Simulation summary

## trigonal In2BSb3 (P-3m1)
PBEsol results
formation energy from the elements: 0.34 eV atom⁻¹

## rhombohedral PbSnPBi (R3m)
PET-MAD-S 1.6 (machine-learned potential) results
remark: doubtful: it relaxed to a cell whose proportions differ from the given one's by over 8%
formation energy from the elements: 0.25 eV atom⁻¹

## MoB (I41/amd)
revTPSS results
formation energy from the elements: -0.59 eV atom⁻¹
measured: formation enthalpy -104 kJ/mol, or -0.538 eV per atom (at 298 K)

## orthorhombic InCuS (Pma2)
LDA results
remark: doubtful: it includes the strain energy of another functional's geometry
formation energy from the elements: -0.06 eV atom⁻¹

## Ga2Al4N3Sb3 (P3m1)
rVV10 results
formation energy from the elements: -0.35 eV atom⁻¹

## rhombohedral CaIn2ZrO6 (R32)
r2SCAN results
formation energy from the elements: -2.49 eV atom⁻¹

## trigonal LaYO3 (P3m1)
PBE results
formation energy from the elements: -3.61 eV atom⁻¹

## rhombohedral Al2O3 (R-3)
revPBE results
remark: doubtful: it includes the strain energy of another functional's geometry
formation energy from the elements: -2.78 eV atom⁻¹
measured: Al2O3 (α, R-3c): formation enthalpy -1675.7 kJ/mol

## rhombohedral SrMgSe2 (R-3m)
PBEsol results
formation energy from the elements: -1.62 eV atom⁻¹

## tetragonal RbCuScN2 (P-4m2)
PBE results
formation energy from the elements: -0.41 eV atom⁻¹

## monoclinic ordered SnS0.25Se0.25Te0.5 (P2/m)
PET-OMat-S (machine-learned potential) results
formation energy from the elements: -0.35 eV atom⁻¹

## tetragonal SrMgVO4 (I4mm)
r2SCAN results
remark: doubtful: it includes the strain energy of another functional's geometry
formation energy from the elements: -2.70 eV atom⁻¹

## TaSi7C8 (R3m)
r2SCAN results
formation energy from the elements: -0.24 eV atom⁻¹

## rhombohedral ZrTaNbVC4 (R3m)
PBEsol results
formation energy from the elements: -0.66 eV atom⁻¹

## rutile TeO2
PBEsol results
formation energy from the elements: -0.92 eV atom⁻¹
measured: TeO2 (P41212): formation enthalpy -77.58 kcal/mol (291 K)

## rhombohedral ordered In0.5Ga0.5Sb0.5As0.5 (R3m)
PET-MAD-S 1.6 (machine-learned potential) results
formation energy from the elements: -0.23 eV atom⁻¹

## Pb7SSe3Te3 (Cm)
PBEsol results
formation energy from the elements: -0.45 eV atom⁻¹

## tetragonal TaWCo6 (P4/mmm)
vdW-DF-cx results
formation energy from the elements: -0.20 eV atom⁻¹

## trigonal PbSi5Ge6 (P3m1)
PBE results
formation energy from the elements: 0.12 eV atom⁻¹

## tetragonal TiTaO4 (P-4m2)
PBE results
formation energy from the elements: -2.71 eV atom⁻¹

## monoclinic Hf2CoPtSi4 (Pm)
r2SCAN results
remark: doubtful: it includes the strain energy of another functional's geometry
formation energy from the elements: -0.43 eV atom⁻¹

## monoclinic Ti2RuSeS2 (C2)
r2SCAN results
remark: doubtful: it includes the strain energy of another functional's geometry
formation energy from the elements: -0.96 eV atom⁻¹

## cubic CuOsCa2O6 (Fm-3m)
r2SCAN results
remark: doubtful
formation energy from the elements: -1.83 eV atom⁻¹

## monoclinic VPtTe4 (P2/m)
PBE results
remark: doubtful: it includes the strain energy of another functional's geometry
formation energy from the elements: -0.28 eV atom⁻¹

## B2 NbRu
PBE results
remark: doubtful: it includes the strain energy of another functional's geometry
formation energy from the elements: -0.13 eV atom⁻¹

## monoclinic Bi2RuAlO6 (C2/m)
WC results
remark: doubtful: it includes the strain energy of another functional's geometry
formation energy from the elements: -1.45 eV atom⁻¹

## tetragonal Ti2AgCu (P4mm)
revTPSS results
remark: doubtful: it includes the strain energy of another functional's geometry
formation energy from the elements: -0.08 eV atom⁻¹

## orthorhombic ordered Sn1.5Ge0.5C (Imm2)
PBEsol results
formation energy from the elements: 0.66 eV atom⁻¹

## hexagonal LaIr3Si2 (P6/mmm)
LDA results
formation energy from the elements: -0.93 eV atom⁻¹

## trigonal YAlN2 (P3m1)
SevenNet-l3i5+D3(BJ) (machine-learned potential) results
formation energy from the elements: -1.32 eV atom⁻¹

## tetragonal CoNiC2 (P4/mmm)
MACE-MPA-0 (machine-learned potential) results
formation energy from the elements: 1.28 eV atom⁻¹

## PdCu7In4 (P-3m1)
PET-OMat-S (machine-learned potential) results
formation energy from the elements: -0.02 eV atom⁻¹